{"compound": "Cr3Al2B2", "space_group": "Cmmm", "system": "+2% biaxial strain in the (001) plane", "method": "optPBE-vdW", "remark": "not the ground state", "electronic density of states near the Fermi level (within about 0.2 eV) [states/eV per atom]": 0.661, "spin polarisation near the Fermi level [%]": -16.90, "maximum local spin moment [μB]": 2.207}
{"compound": "V2MgO4", "space_group": "Cmcm", "experiment": "V2MgO4 (tetragonally distorted spinel, I-4m2): ordered moment 0.47 μB (for V, neutron diffraction)", "method": "DFT (PBEsol)", "electronic density of states near the Fermi level (within about 0.4 eV) [states/eV per atom]": 0.607, "spin polarisation near the Fermi level [%]": 72.56, "maximum local spin moment [μB]": 1.427}
{"compound": "In2Sc3Ga2N7", "space_group": "I4mm", "method": "DFT (r2SCAN)", "directionally averaged hole effective mass (harmonic mean) [mₑ]": 0.657}
{"compound": "AgRb5As2", "space_group": "R-3m", "method": "PET-OMat-S+D3(BJ) (machine-learned potential)", "remark": "without LO-TO splitting", "highest phonon wavenumber at q = 0 (without LO–TO splitting) [cm⁻¹]": 200}